{"formula": "Cr2Cl5", "sg": "C2/c", "xc": "LDA", "maximum spin magnetic moment on a single atom [Bohr magnetons]": 3.914}
{"formula": "monoclinic Ni2PdCoSi8", "sg": "Cm", "case": "+1.6% biaxial strain in the (010) plane", "xc": "SCAN", "D(E) averaged from about 0.4 eV below to about 0.4 eV above EF [states/eV per atom]": 0.214}
{"formula": "tetragonal NbKRb2O8", "sg": "I-42m", "xc": "r2SCAN", "CBM effective mass [m_e]": 2.64}
{"formula": "Sr2ScNbO6", "sg": "I4/m", "xc": "PBE", "remark": "doubtful", "direction-averaged hole mass mh (harmonic mean) [m_e]": 2.235}
{"formula": "Mo2S3Se", "case": "sheet, +1.2% biaxial strain in its plane", "xc": "r2SCAN", "mean nearest-neighbour distance [angstrom]": 2.433, "thickness between the outermost atoms [angstrom]": 3.235, "shortest center-to-vertex distance in the Se coordination polyhedron [angstrom]": 2.535, "maximum distance from Se to its first-shell neighbors [angstrom]": 2.540}
{"formula": "tetragonal Co6TaTi", "sg": "P4/mmm", "xc": "PBE", "average volume per atom [Å^3/atom]": 11.9}
{"formula": "2H-ZnSe", "case": "+1% biaxial strain in the (0001) plane", "expt.": "unstrained ZnSe (wurtzite, P63mc): band gap = 2.8 eV", "xc": "HSE06@PBE", "theoretical energy gap [eV]": 2.40}
{"formula": "tetragonal TiBaGe", "sg": "P4/nmm", "case": "-1.6% biaxial strain in the (001) plane", "xc": "r2SCAN", "D(E) averaged from about 0.2 eV below to about 0.2 eV above EF [states/eV per atom]": 1.238, "E_strain [meV atom⁻¹]": 4.652, "average in-plane stress (tensile positive) [GPa]": -1.322}
{"formula": "AgCl", "sg": "P63mc", "xc": "MACE-MPA-0+D3(BJ) (machine-learned potential)", "lowest optical phonon frequency at Γ (imaginary shown as negative) [cm^-1]": 10.50}
{"formula": "A-type La2O3", "case": "+0.75% biaxial strain in the (10-10) plane", "expt.": "La2O3 (C-form, Ia-3): optical gap = 5.6 eV (film, onset of strong absorption, UV absorption edge)", "xc": "HSE06@PBE", "theoretical lowest direct bandgap [eV]": 5.835}
{"formula": "GaN", "case": "-1.2% uniaxial strain along [1-100]", "expt.": "unstrained GaN (wurtzite, P63mc): band gap = 3.5 eV (300 K)", "xc": "HSE06@PBE", "theoretical lowest direct bandgap [eV]": 3.192}
{"formula": "orthorhombic GaInPSb", "sg": "Pmm2", "xc": "PBEsol", "G_VRH [GPa]": 30.10, "Young's modulus E in the Hill approximation [GPa]": 76.89, "ν (Hill average)": 0.277, "Vickers hardness (empirical model) [GPa]": 4.545, "vL (polycrystal) [km/s]": 4.327, "polycrystalline transverse sound velocity [km/s]": 2.402}
{"formula": "monoclinic FeNiKF6", "sg": "C2/c", "xc": "PBE+U", "maximum spin magnetic moment on a single atom [Bohr magnetons]": 4.420}
{"formula": "hexagonal NbTa2N3", "sg": "P-62m", "xc": "r2SCAN", "total DOS at the Fermi energy [states/eV per atom]": 0.102}
{"formula": "LiZrNbAu", "sg": "Pmm2", "xc": "LDA", "average volume per atom [Å^3/atom]": 16.9}
{"formula": "monoclinic Ti6CN5", "sg": "C2/m", "case": "+2% biaxial strain in the (100) plane", "xc": "MACE-MPA-0 (machine-learned potential)", "E_strain [meV atom⁻¹]": 12.77, "average in-plane stress (tensile positive) [GPa]": 10.41}
{"formula": "orthorhombic CuCoRu2", "sg": "Pmmm", "xc": "r2SCAN", "remark": "doubtful", "D(E) averaged from about 0.2 eV below to about 0.2 eV above EF [states/eV per atom]": 1.283, "Fermi-surface average of vF [10⁵ m/s]": 3.224}
{"formula": "In2SeS", "case": "sheet, +1.2% biaxial strain in its plane", "xc": "HSE06", "remark": "doubtful", "EA [eV]": 4.23}
{"formula": "cubic PbZrBa2O6", "sg": "Fm-3m", "xc": "PBEsol", "G_VRH [GPa]": 79.03, "Young's modulus E in the Hill approximation [GPa]": 200.0, "stiffness matrix element C11 [GPa]": 265.6, "stiffness matrix element C12 [GPa]": 80.58, "stiffness matrix element C44 [GPa]": 71.12}
{"formula": "monoclinic As", "sg": "C2/m", "xc": "PBE+D3(BJ)", "shortest interatomic distance involving As [angstrom]": 2.688}
{"formula": "tetragonal PbPtSeTe", "sg": "P4/mmm", "xc": "PBEsol", "remark": "without LO-TO splitting", "top zone-centre optical mode [cm^-1]": 177}
{"formula": "B2 PdTi", "sg": "Pm-3m", "xc": "PBE", "D(E) averaged from about 0.2 eV below to about 0.2 eV above EF [states/eV per atom]": 1.611, "Fermi-surface average of vF [10⁵ m/s]": 3.429}
{"formula": "FePb2TaO6", "sg": "Fm-3m", "case": "+2% biaxial strain in the (111) plane", "xc": "HSE06", "theoretical energy gap [eV]": 2.86}
{"formula": "TaTiC2", "sg": "P4/mmm", "xc": "PBE", "crystallographic density Dx [g/cm3]": 9.789, "mean nearest-neighbour distance [angstrom]": 2.200, "unit cell dimension a [angstrom]": 3.122, "c-axis lattice parameter [angstrom]": 4.399, "average distance from the Ti site to its 6 nearest neighbors [angstrom]": 2.205}
{"formula": "tetragonal Sn2CGe", "sg": "P-4m2", "xc": "PBEsol", "average volume per atom [Å^3/atom]": 21.7}
{"formula": "CoPt2NiGe4", "sg": "Pm", "xc": "PBEsol", "average volume per atom [Å^3/atom]": 14.5}
{"formula": "orthorhombic NbYO4", "sg": "Cmmm", "xc": "PBEsol", "enthalpy of formation [eV atom⁻¹]": -3.11}
{"formula": "monoclinic InAuCl4", "sg": "C2/m", "xc": "rVV10", "remark": "doubtful: it includes the strain energy of another functional's geometry", "enthalpy of formation [eV atom⁻¹]": -0.82}
{"formula": "thortveitite-type In2Ge2O7", "case": "at 6 GPa", "xc": "PBE", "maximum distance from Ge to its first-shell neighbors [angstrom]": 1.778, "relative change in volume ΔV/V0 [%]": -4.270}
{"formula": "AgCd", "sg": "Pm-3m", "expt.": "volume = 18.46 Å³/atom (diffraction)", "xc": "r2SCAN", "average volume per atom [Å^3/atom]": 18.8}
{"formula": "1T-TiSe2", "case": "-2.4% biaxial strain in the (0001) plane", "xc": "r2SCAN+rVV10", "remark": "without LO-TO splitting", "top zone-centre optical mode [cm^-1]": 322}
{"formula": "tetragonal HfGeO4", "sg": "P-421m", "xc": "PBEsol", "ε(0)": 24.2}